Simulation summary

Task: estimate the PET-MAD-S 1.6 (machine-learned potential) result for RhSn$_{2}$ [Cmce, #64].
Answer: atomic volume 20 Å3/atom
When RhSn2 (I4/mcm) is measured, the volume is 19.25 Å³/atom (diffraction).

Task: estimate the DFT-LDA result for TiCo$_{2}$Ga [Fm-3m, #225] (remark: doubtful).
Answer: atomic volume 12 Å3/atom
Measurements on it find a volume of 12.50 Å³/atom (diffraction).